Simulation summary

## TiRe4N3 (#187)
DFT-r2SCAN results
theoretical bandgap: 0.00 eV

## ZnAlON (P42/m)
DFT-r2SCAN results
magnetic moment per atom: 0.00 μB/atom

## PbZn31Te32 (P-43m), (110) surface
r2SCAN+rVV10 results
E_surf: 0.39 J m⁻²

## (0001)-oriented Ta2BS2 surface (#166)
DFT-PBEsol results
work function φ: 5.59 eV

## TaS2 (#190)
vdW-DF-cx results
theoretical bandgap: 0.00 eV

## BiVO4 (#198)
DFT-r2SCAN results
V/N: 14.3 Å³/atom
experiment: BiVO4 (Pbcn): volume 13.46 Å³/atom (diffraction)

## Nb31WGe15B (#8)
DFT-r2SCAN results
magnetic moment per atom: 0.00 μB/atom

## ScSeBr (#59)
r2SCAN+rVV10 results
density: 4.23 g/cc
signed distance to the hull of all other phases (positive above): 2 meV per atom
crystal binding energy relative to isolated atoms: 4.76 eV per atom

## TaPt3 (#59)
DFT-r2SCAN results
incompressibility: 284 GPa

## CdZn3In2Al2As4S4 (#1)
DFT (LDA) results
density: 4.79 g/cc
signed distance to the hull of all other phases (positive above): 41 meV per atom

## Na7Be8GaCmO4(AsO4)7 (#5)
PBE0 results
remark: the magnetic order is undecided
maximum local magnetic moment: 6.43 Bohr magnetons
spontaneous magnetization: 0.12 T

## (0001)-oriented rhombohedral YOF surface
DFT-r2SCAN results
E_surf: 0.52 J m⁻²

## Mg2MoB4 (#166)
DFT (LDA) results
shear modulus G: 108 GPa
Young's modulus: 264 GPa

## ScZrGe2 (Amm2)
r2SCAN+rVV10 results
incompressibility: 116 GPa

## (11-22)-oriented AlB2-type VB2 surface
DFT-r2SCAN results
E_surf: 2.38 J m⁻²

## (100)-oriented LiBiTiO4 surface (#13), against: CdTe
r2SCAN+rVV10 results
ionization energy (IE) calculated with a semilocal XC functional: 4.92 eV
electron affinity (semilocal DFT): 2.18 eV